First-principles data

brizziite (NaSbO3); HSE06; calculated Eg (direct): 4.86 eV [experiment: band gap 3.6 eV (ilmenite)]
Ti2AlB6 [P6/mmm, No. 191]; derived from r2SCAN and from the RPA on formation and cohesion (on PBE's orbitals); shift in formation energy E_f due to the RPA correction: 0.03 eV/atom
Zr2AuZn2Al3 [Fmm2, No. 42]; r2SCAN; density ρ: 7.21 g/cm^3; energy relative to competing phases: 27 meV/atom; atomisation energy per atom: 4.08 eV/atom; density of states at the Fermi energy: 0.30 per eV per atom
UNb3 [Fm-3m, No. 225]; r2SCAN; cell volume per atom: 18.9 Å³ per atom
Nd2Zn6Ge3 [P-62m, No. 189]; PBE; ΔHf: -0.42 eV/atom
EuH2P2O5 [Amm2]; r2SCAN+rVV10; ΔHf: -2.09 eV/atom
Be3MnN4 [Pmn21]; PBE; net spin moment: 0.12 Bohr magnetons per atom
Ho2Au5 [C2/m, No. 12]; PBE; bulk modulus B0: 101 GPa
NaYCu2O4 [Cmmm]; r2SCAN+rVV10; calculated energy band gap: 0.22 eV
Mo5Te7Se3 [Cm]; HSE06; calculated energy band gap: 1.16 eV
Ba2Fe2GeAs4 [P42/mcm, No. 132]; the learned potential PET-OMATPES, at its own relaxed structure and not DFT's; volume V after geometry optimisation with a machine-learned force field: 24.82 Å³ per atom; MLIP formation energy (MLIP-relaxed structures): -0.530 eV/atom; formation energy with respect to competing phases, with relaxations and energies from the same ML interatomic potential: 164 meV/atom
elpasolite Cs2NaLaCl6; r2SCAN; net spin moment: 0.00 Bohr magnetons per atom
La2MnVO6 [P21/c, No. 14]; HSE06; net spin moment: 0.00 Bohr magnetons per atom
BaMg2Zn2 [I4/mmm, No. 139]; r2SCAN; ΔHf: -0.15 eV/atom
NaFeTc2O6 [R3, No. 146]; r2SCAN+U; ΔHf: -1.75 eV/atom
NaHgO [I4/mmm, No. 139]; HSE06; calculated energy band gap: 0.89 eV
Sr2HfGeO6 [Fm-3m, No. 225]; r2SCAN; density ρ: 7.04 g/cm^3; energy relative to competing phases: 8 meV/atom; atomisation energy per atom: 6.17 eV/atom
ScHfCo6B4 [P6/mmm, No. 191]; r2SCAN; cell volume per atom: 10.0 Å³ per atom
Sr(OH)2·2H2O [C2, No. 5]; r2SCAN+rVV10; density ρ: 2.65 g/cm^3; atomisation energy per atom: 3.94 eV/atom
CsGaO2 [Immm, No. 71]; r2SCAN; cell volume per atom: 21.5 Å³ per atom
HoLuO3 [R32, No. 155]; optB86b-vdW; ΔHf: -3.72 eV/atom
KBaNiO3 [P21/m, No. 11]; r2SCAN+U; density ρ: 4.36 g/cm^3; energy relative to competing phases: 44 meV/atom
Ca2Be2AsP3 [Pm, No. 6]; HSE06; calculated Eg (direct): 0.21 eV
Cs3FeO(PO4) [Cc, No. 9]; r2SCAN+U; maximum local moment m_max: 3.25 μ_B; μ0M: 0.00 T; magnetic energy difference ΔE = E_other − EFM (lowest-energy other order): -50 meV per magnetic atom
LiAlHf2N4 [I-4m2], no spin; r2SCAN; cell volume per atom: 10.4 Å³ per atom
LiTi2O4 [R-3m, No. 166], element: Li; r2SCAN+U; average lithium insertion voltage: 1.24 V
V3Cr2Al2C3 [R-3m, No. 166], nonmagnetic calculation; r2SCAN; shear modulus G: 148 GPa; Young's modulus E: 359 GPa
Na4CoO3 [Cc, No. 9]; r2SCAN; cell volume per atom: 15.5 Å³ per atom [experiment: volume 14.67 Å³/atom (diffraction)]
NbVO3(OH) [Cc, No. 9]; r2SCAN+rVV10; density ρ: 4.98 g/cm^3; atomisation energy per atom: 6.04 eV/atom
Li5Cu3S4 [P-43m, No. 215]; HSE06; calculated energy band gap: 2.87 eV
Cu3Mn2O6 [P-1, No. 2]; r2SCAN+rVV10; ΔHf: -1.37 eV/atom
alpha-BeSO4; PBE; bulk modulus B0: 33 GPa